Calculated properties

Li1 Sb1 Sr1 [P-6m2], lattice parameters set to SrLiBi values
functional: HISS+SOC
theoretical lowest direct band-gap energy E_dir: 1.606 eV

MgSeO4 [I-4]
functional: HSEsol
electron effective mass m*: 0.61 m₀

Fe1 Ir2 Rh2 [Cm]
functional: hybrid DFT (HSE06)
remark: not the ground state
near-Fermi-level density of states (DOS, window half-width ≈ 0.4 eV): 0.560 states/eV per atom
degree of spin polarisation around E_F: 4.30 %
largest local spin magnetic moment μ_spin: 3.678 μB
mixing enthalpy with respect to I4/m FeIr4 and I4/m FeRh4: -7.894 meV/atom

In1 Ir1 Mg1 Zr1 [F-43m]
functional: DFT-PBEsol
C44: 97.48 GPa
Voigt-Reuss-Hill Poisson ratio ν_VRH: 0.335
aggregate compressional wave velocity V_P: 4.612 km/s
polycrystalline shear wave velocity: 2.297 km/s
Θ_D (elastic): 295.0 K

Al4 Fe1 Mn3 [P4/mmm]
functional: DFT (r2SCAN)
magnetization M: 1.1 μB/atom

HfO2 [C2/m]
functional: DFT-PBEsol
volume: 14 Å³/atom
observed: HfO2 (P21/c): volume = 11.53 Å³/atom (diffraction)

Au1 Cu1 Pt2 [I4/mmm]
functional: OFR2
theoretical VBM–CBM gap: 0.0 eV

As3 Mg1 O6 Rb1 [R3]
functional: DFT (r2SCAN)
lowest optical phonon frequency at Γ (imaginary shown as negative): 58.15 cm^-1
ε_∞ (isotropic average): 2.980
direction-averaged n(0): 1.726
birefringence Δn (n_e − n_o): 0.118

As1 Ba2 P1 Sc2 [Imma]
functional: DFT (r2SCAN)
near-Fermi-level density of states (DOS, window half-width ≈ 0.4 eV): 0.878 states/eV per atom

ordered MgBr0.5I1.5 [Pm], [010] axis strained uniaxially by -3%
functional: HSE06+D3
volume: 33 Å³/atom

AlB2-type NbB2
functional: DFT-PBEsol
near-Fermi-level density of states (DOS, window half-width ≈ 0.2 eV): 0.341 states/eV per atom
mean magnitude of the group velocity on the Fermi surface: 8.244 10⁵ m/s

Ag2 Ba1 Se4 Si1 [I-42m]
functional: MS-B86bl
electron effective mass m*: 0.17 m₀

Cl4 La4 S1 Se3 [Pm], (001) biaxial strain, ε_∥ = +2.4%, ε_⊥ = 0
functional: r²SCAN+D3(BJ)
theoretical VBM–CBM gap: 1.9 eV

Pb5S2Se2Te [R3m]
functional: r²SCAN+rVV10
volume: 29 Å³/atom

Mo2 O8 Zr1 [Pmn2_1], [010] axis strained uniaxially by -1%
functional: DFT (r2SCAN)
cell length a: 5.929 Å
cell parameter along the b axis: 7.267 Å
unit cell dimension c: 9.216 Å
ρ_calc: 3.438 g/cm³
average nearest-neighbor distance ⟨d_NN⟩: 1.782 Å
minimum first-shell distance around Zr: 2.053 Å
observed: Mo2 O8 Zr1 (Pmn21): a = 5.879, b = 7.329, c = 9.13 Å (295 K, powder X-ray diffraction, on the paper's own axes); unstrained Mo2 O8 Zr1 (monoclinic, C2/c): density = 4.771 g/cm³ (powder, X-ray density, X-ray diffraction)

HfZrSn [I4mm], on the lattice of HfNbSn
functional: r²SCAN+SOC
near-Fermi-level density of states (DOS, window half-width ≈ 0.2 eV): 0.492 states/eV per atom
mean magnitude of the group velocity on the Fermi surface: 3.149 10⁵ m/s

Cl5 I1 In4 Na2 [C2/m]
functional: hybrid DFT (HSE06)
remark: doubtful: it includes the strain energy of another functional's geometry
mixing enthalpy with respect to Immm NaIn2I3 and Immm NaIn2Cl3: 7.484 meV/atom

B1 Zr2 [R3m]
functional: DFT (r2SCAN)
(ρλ)_c: 41.85 10⁻¹⁶ Ω m²

Al6 Ga1 P7 [I-4m2]
functional: PET-OMat-S (machine-learned potential)
lowest optical phonon frequency at Γ (imaginary shown as negative): 71.77 cm^-1
average κ_L at room temperature: 43.55 W/mK
lattice thermal conductivity perpendicular to the c axis at room temperature: 52.95 W/mK
isotopically pure lattice thermal conductivity κ_pure at room temperature, averaged over x, y and z: 43.97 W/mK

Co1 F6 Fr1 [R-3]
functional: r²SCAN+rVV10
magnetization M: 0.2 μB/atom

Al1 Mn1 Si1 [P4_2/mmc]
functional: HSE12s
near-Fermi-level density of states (DOS, window half-width ≈ 0.2 eV): 0.334 states/eV per atom
degree of spin polarisation around E_F: 4.26 %
largest local spin magnetic moment μ_spin: 3.883 μB

Cs1 Rb1 Te1 [F-43m]
functional: MS2
volume: 56 Å³/atom

SrCaAs2 [P-6m2]
functional: optB88-vdW
maximum zone-centre phonon frequency ω_max of the modelled cell: 217.3 cm^-1

ordered Mg0.25Zn0.75Cl2 [C2]
functional: DFT-PBEsol
harmonic average of the effective mass of holes over crystal directions: 1.374 m₀
G_H: 4.34 GPa
Hill Young's modulus E_H: 10.57 GPa
maximum zone-centre phonon frequency ω_max of the modelled cell: 365.2 cm^-1
mixing enthalpy with respect to I-42d ZnCl2 and I-42d MgCl2: 0.541 meV/atom
Voigt-Reuss-Hill Poisson ratio ν_VRH: 0.217